[LDA] PbSnS2 [P4/mmm]: cell volume per atom = 24.2 Å³/atom
[SG4] trigonal Hg5CdS2Te4 [#156]: cell volume per atom = 31.3 Å³/atom
[SevenNet-l3i5 (machine-learned potential)] hexagonal HfO [#189]: cell volume per atom = 11.6 Å³/atom
[SevenNet-l3i5 (machine-learned potential)] cubic SnTl2I6 [#225]: cell volume per atom = 43.8 Å³/atom
[HSE06] rocksalt YN [#225], +2% uniaxial strain along [001]: cell volume per atom = 14.7 Å³/atom; vs observed: unstrained YN (Fm-3m): volume = 14.65 Å³/atom (diffraction)
[WC] monoclinic NiPd2PtGe4 [#6], +1.5% uniaxial strain along [001]: cell volume per atom = 15.6 Å³/atom
[SevenNet-0 (machine-learned potential)] tetragonal CuRb5O2Te [#123]: cell volume per atom = 34.0 Å³/atom
[HSE06] Mg2AuAlTe4 [I-42m]: cell volume per atom = 31.7 Å³/atom